We ran PBE+D3(BJ) on hexagonal germanium carbide (space group #194) and found that its unit cell dimension a is 3.245 angstrom, its lattice parameter c is 6.933 angstrom, its mass per unit volume is 4.445 g/cm³, its average nearest-neighbor distance ⟨d_NN⟩ is 1.874 angstrom and its min. NN distance for Ge is 1.874 angstrom.
When orthorhombic MoCTe (space group #36) is calculated with PBE+D3(BJ), the unit cell dimension a is 2.958 angstrom, the lattice parameter c is 4.766 angstrom, the mass per unit volume is 7.914 g/cm³ and the average nearest-neighbor distance ⟨d_NN⟩ is 2.200 angstrom.
We ran DFT (r2SCAN) on orthorhombic Zn2Cd4SeTe5 (space group #25) (+0.8% isotropic strain within the (010) plane) and found that its unit cell dimension a is 4.507 angstrom, its b is 4.444 angstrom, its lattice parameter c is 19.26 angstrom, its mass per unit volume is 5.585 g/cm³, its average nearest-neighbor distance ⟨d_NN⟩ is 2.717 angstrom and its shortest Cd–X distance (X in the first shell) is 2.688 angstrom.
When hexagonal Cs3AuS (space group #194) is calculated with DFT (r2SCAN), the unit cell dimension a is 8.321 angstrom, the lattice parameter c is 8.553 angstrom, the mass per unit volume is 4.065 g/cm³ and the average nearest-neighbor distance ⟨d_NN⟩ is 3.437 angstrom.
When tetragonal RbAu4In2 (space group #140) (-0.8% [001] uniaxial strain) is calculated with DFT (r2SCAN), the unit cell dimension a is 9.026 angstrom, the lattice parameter c is 8.199 angstrom, the mass per unit volume is 10.97 g/cm³, the average nearest-neighbor distance ⟨d_NN⟩ is 2.837 angstrom, the shortest In–X distance (X in the first shell) is 2.747 angstrom and the maximum first-shell bond length around indium is 2.989 angstrom. Experimentally, unstrained RbAu4In2 (I4/mcm) has a = 8.835, c = 8.274 Å (293 K, diffraction).
We ran DFT (PBEsol) on trigonal CrCuSeTe (space group #156) (-0.8% [0001] uniaxial strain) and found that its unit cell dimension a is 3.892 angstrom, its lattice parameter c is 5.689 angstrom, its mass per unit volume is 7.167 g/cm³, its average nearest-neighbor distance ⟨d_NN⟩ is 2.631 angstrom, its shortest Te–X distance (X in the first shell) is 2.698 angstrom and its maximum first-shell bond length around tellurium is 2.705 angstrom.
When tetragonal RbSmFe4As4 (space group #123) is calculated with DFT (PBE), the unit cell dimension a is 3.980 angstrom and the lattice parameter c is 11.98 angstrom.
We ran DFT (PBEsol) on rock-salt PbSe (space group Fm-3m) and found that its unit cell dimension a is 6.098 angstrom, its mass per unit volume is 8.384 g/cm³ and its average nearest-neighbor distance ⟨d_NN⟩ is 3.049 angstrom. In experiments on it, a = 6.105 Å (120 K, diffraction) and the density is 8.1 g/cm³ (clausthalite, cubic, single crystal).
When orthorhombic HfZrMo2Si2 (space group #26) (-0.8% isotropic strain within the (001) plane) is calculated with DFT (r2SCAN), the unit cell dimension a is 3.477 angstrom, the b is 8.130 angstrom, the lattice parameter c is 7.000 angstrom, the mass per unit volume is 8.690 g/cm³, the average nearest-neighbor distance ⟨d_NN⟩ is 2.580 angstrom and the shortest Mo–X distance (X in the first shell) is 2.499 angstrom.
We ran DFT (PBE) on cubic niobium (space group #229) and found that its unit cell dimension a is 3.313 angstrom, its mass per unit volume is 8.488 g/cm³ and its average nearest-neighbor distance ⟨d_NN⟩ is 2.869 angstrom. Measurements on it find a = 3.3 Å (body-centred cubic, 300 K, X-ray diffraction) and a density of 8.55 g/cm³ (298 K).
We ran DFT (PBEsol) on orthorhombic InGa2AlP4 (space group #38) (-2% isotropic strain within the (100) plane) and found that its unit cell dimension a is 3.979 angstrom, its b is 7.691 angstrom, its lattice parameter c is 10.92 angstrom, its mass per unit volume is 4.027 g/cm³, its average nearest-neighbor distance ⟨d_NN⟩ is 2.352 angstrom and its shortest Al–X distance (X in the first shell) is 2.347 angstrom.
When monoclinic ZrPt2NiSi4 (space group #6) (+2.4% [001] uniaxial strain) is calculated with DFT (PBEsol), the unit cell dimension a is 5.599 angstrom, the b is 3.529 angstrom, the lattice parameter c is 6.186 angstrom, the mass per unit volume is 8.864 g/cm³, the average nearest-neighbor distance ⟨d_NN⟩ is 2.429 angstrom and the shortest Zr–X distance (X in the first shell) is 2.575 angstrom.